| Compound | Space group | Case | Theory | Remark | Result | measured |
|---|---|---|---|---|---|---|
| B2NAs(010) slab | C2/m | 3.9 Å thick | PBE | - | electronic DOS in a window of about ±0.2 eV centered on the Fermi energy 0.197 states/eV per atom | - |
| Pb2SeTe | P4mm | - | HSE06@PBE | - | theoretical energy band gap 0.68 eV | PbSe0.5Te0.5 (alloy, Fm-3m): band gap = 0.3 eV (300 K, optical gap) |
| Ag2NiSn intermetallic | P4/nmm | (100) slab, 4.2 Å thick | LDA | - | theoretical energy band gap 0.00 eV | - |
| SnSi3C4 | P3m1 | - | LDA | - | theoretical energy band gap 1.03 eV | - |
| CaMgGe | F-43m | (110) surface, 9.6 Å film | PBE | - | electron affinity (EA) 2.96 eV | - |
| NiCu5 intermetallic | C2/m | - | MEAM (force field) | - | average volume per atom 11.6 Å³/atom | - |
| zinc-blende silicon carbide(110) slab | - | 9.2 Å film with H-terminated surfaces | r²SCAN | - | ionization potential 5.27 eV | - |
| gold dioxide(001) slab | I4_1/amd | 9.5 Å thick | r²SCAN | - | electronic DOS in a window of about ±0.2 eV centered on the Fermi energy 0.804 states/eV per atom | - |
| MoSeTe | - | ultrathin sheet | HSE06@PBE | - | theoretical largest Eg near the Fermi energy 1.770 eV; theoretical energy separation between the highest filled and lowest empty states 1.770 eV | - |
| TiSiC2 | P6_3mc | neutral carbon monovacancy (next to 3 Si and 1 Ti), 32 atoms/cell | r²SCAN | - | theoretical largest Eg near the Fermi energy 0.368 eV; theoretical energy separation between the highest filled and lowest empty states 0.000 eV | - |
| MnP-type chromium phosphide(100) slab | - | 7.9 Å thick | PBEsol | doubtful | electronic DOS in a window of about ±0.2 eV centered on the Fermi energy 0.964 states/eV per atom | - |
| TiGaSb | Fdd2 | - | PET-OMat-S (machine-learned potential) | - | bulk modulus B0 90 GPa | - |
| lithium tantalum niobium sulfide Li2TaNbS6 | R3 | neutral niobium-on-lithium antisite defect (site 2 of 2), 30-atom cell, chemical potentials of the pure elements | r²SCAN | doubtful: it includes the strain energy of another functional's geometry | E_form 0.44 eV | - |
| alpha-tin monoxide | P4/nmm | ultrathin sheet, 2-layer | PBE+D3 | - | theoretical smallest valence-to-conduction band gap at the same k-point 2.160 eV | bulk SnO (P4/nmm): smallest direct gap = 2.27 eV |
| cubic Laves phase cerium dialuminide | - | neutral cerium monovacancy, 24 atoms/cell | PBEsol | doubtful | total spin moment per cell 5.812 μ_B | - |
| B2 cesium iodide(110) slab | - | 6.4 Å thick | HSE06 | - | electron affinity (EA) 1.27 eV | CsI (Pm-3m): electron affinity = 0.1 eV |